Computed values

TPSS run on CuW2CS2 [P3m1] finished: volume = 14 Å³ per atom
HSE run on ordered Hg0.75Zn0.25Te [Amm2], at 1 GPa finished: volume = 33 Å³ per atom
SevenNet-l3i5 (machine-learned potential) run on Ag3ZnPt4La2 [C222] finished: volume = 21 Å³ per atom
HSEsol run on SnSi6C [P-42m], -1.2% biaxial strain in the (001) plane finished: volume = 18 Å³ per atom
PET-MAD-S 1.6 (machine-learned potential) run on SrSi2 [P63mc] finished: volume = 24 Å³ per atom [experiment: SrSi2 (P4132): volume = 23.26 Å³/atom (diffraction)]
GGA-PBEsol run on GeSiC [Imm2], +1.5% strain applied along the [100] axis finished: volume = 14 Å³ per atom
LDA run on fluorite-type platinum dialuminide [Fm-3m], -3.6% strain applied along the [001] axis finished: volume = 17 Å³ per atom [experiment: unstrained PtAl2 (Fm-3m): volume = 17.20 Å³/atom (diffraction)]
rev-vdW-DF2 run on Hg2SnPbS2 [Pm] finished: volume = 29 Å³ per atom
r²SCAN run on Rb2AuCuSe2 [C2/m], +2% uniaxial strain along [001] finished: volume = 35 Å³ per atom
HSE run on AlRb2F6 [P-3m1] finished: volume = 16 Å³ per atom
MACE-MPA-0 (machine-learned potential) run on ZnCdMg2Se4 [P-4m2], -2% (110) biaxial strain finished: volume = 27 Å³ per atom
HSE run on silver aluminum oxide (AgAlO2) [P6_3/mmc] finished: volume = 11 Å³ per atom [experiment: volume = 11.09 Å³/atom (diffraction)]
GGA-PBEsol run on Ga6P5As [P-4m2] finished: volume = 21 Å³ per atom
HSE06+D3 run on ordered InTe0.5Se0.5 [Cm], +1% strain applied along the [010] axis finished: volume = 31 Å³ per atom
r2SCAN-L run on Al5PtZn [P4/mmm] finished: volume = 17 Å³ per atom
PET-MAD-S 1.6 (machine-learned potential) run on TiLiNaF6 [P312] finished: volume = 11 Å³ per atom